Calculated properties

DFT (PBE) gives ZrAsP (Pmc2$_1$, No. 26) (remark: doubtful: it includes the strain energy of another functional's geometry) an E$_f$ of -0.90 eV per atom.

DFT (PBE) predicts that GaAlP$_2$ (Pmn2$_1$, No. 31) (remark: doubtful: it includes the strain energy of another functional's geometry) has an E$_f$ of -0.53 eV per atom.

WC predicts that NaLi$_7$HfO$_6$ (P1, No. 1) (remark: doubtful: it includes the strain energy of another functional's geometry) has an E$_f$ of -2.18 eV per atom.

rev-vdW-DF2 predicts that NbPSe (Immm, No. 71) (remark: doubtful: it includes the strain energy of another functional's geometry) has an E$_f$ of -0.77 eV per atom.

DFT (PBEsol) predicts that FeNiB2 (Pmn21) (remark: doubtful: it includes the strain energy of another functional's geometry) has an E$_f$ of -0.41 eV per atom.

DFT (PBE) gives a sheet of Zn6P3ICl2 (remark: doubtful: it includes the strain energy of another functional's geometry) an E$_f$ of -0.44 eV per atom.

PBE+D3(BJ) predicts that LiBi$_4$Sb$_4$InTe$_{14}$ (P2/m, No. 10) has an E$_f$ of -0.24 eV per atom.

DFT (PBE) gives BaS2 (Cmmm) an E$_f$ of -1.40 eV per atom.

DFT (PBEsol) predicts that RuNiSi (P-62m, No. 189) has an E$_f$ of -0.40 eV per atom.

PET-MAD-S 1.6 (machine-learned potential) predicts that W$_2$AlN (P6$_3$/mmc, No. 194) has an E$_f$ of -0.14 eV per atom.

DFT (PBEsol) gives TiGeSi (F222, No. 22) (remark: doubtful: it includes the strain energy of another functional's geometry) an E$_f$ of -0.57 eV per atom.

DFT (PBE) predicts that FeCoSi$_2$ (P2$_1$, No. 4) has an E$_f$ of -0.53 eV per atom.

PET-OMAD-S (machine-learned potential) predicts that delta-AuSn (P63/mmc) has an E$_f$ of -0.20 eV per atom. In experiments on AuSn (P63/mmc), the formation enthalpy is -0.158 eV per atom (at 273 K, by metal solution calorimetry).

DFT (PBE) gives Ru3Cu (P-6m2) an E$_f$ of 0.11 eV per atom.

DFT-LDA gives ZrWN2O2 (Pc) (remark: doubtful: it includes the strain energy of another functional's geometry) an E$_f$ of -2.12 eV per atom.

DFT-LDA predicts that KMg$_3$ZnAsO$_3$ (Amm2, No. 38) (remark: doubtful: it includes the strain energy of another functional's geometry) has an E$_f$ of -1.68 eV per atom.

MACE-MPA-0 (machine-learned potential) predicts that MoGeSi (Cmcm, No. 63) has an E$_f$ of -0.30 eV per atom.

r2SCAN meta-GGA predicts that NbWSe4 (C2/m) (remark: doubtful: it includes the strain energy of another functional's geometry) has an E$_f$ of -0.76 eV per atom.

r2SCAN meta-GGA gives Cd2AlGa3Se8 (C2) an E$_f$ of -0.80 eV per atom.

DFT-LDA predicts that CoWP (Pnma, No. 62) (remark: doubtful: it includes the strain energy of another functional's geometry) has an E$_f$ of -0.59 eV per atom.

rVV10 gives Ga$_2$AsI (Cm, No. 8) an E$_f$ of -0.29 eV per atom.

DFT (PBE) predicts that MgSiP$_2$ (Pna2$_1$, No. 33) has an E$_f$ of -0.45 eV per atom.

MS2 predicts that Cd2SeTe (P3m1) (remark: doubtful: it includes the strain energy of another functional's geometry) has an E$_f$ of -0.46 eV per atom.

PET-OMat-S (machine-learned potential) gives TiSnS4 (Imma) an E$_f$ of -0.77 eV per atom.

r2SCAN meta-GGA gives TiTaSiGe (Pmm2, No. 25) (remark: doubtful: it includes the strain energy of another functional's geometry) an E$_f$ of -0.30 eV per atom.

PBE+D3(BJ) predicts that Ta2Mo2O11 (R-3m) has an E$_f$ of -2.38 eV per atom.

DFT (PBEsol) gives Hf$_2$V$_2$CN$_3$ (C2/m, No. 12) an E$_f$ of -1.27 eV per atom.

PBE+D4 predicts that In$_2$TeSe (R3m, No. 160) has an E$_f$ of -0.36 eV per atom.

DFT (PBEsol) predicts that Sc$_8$YGaN$_{10}$ (P2/m, No. 10) has an E$_f$ of -1.84 eV per atom.

DFT (PBE) predicts that CdS (P6$_3$/mmc, No. 194) (remark: doubtful: it includes the strain energy of another functional's geometry) has an E$_f$ of -0.44 eV per atom. As measured, CdS (hexagonal, P63mc) has a formation enthalpy of -161.9 kJ/mol.

DFT (PBEsol) gives AgCuI$_2$ (P3m1, No. 156) an E$_f$ of -0.30 eV per atom.

DFT (PBEsol) predicts that Fe$_3$CoNi$_4$ (Pm, No. 6) has an E$_f$ of 0.00 eV per atom.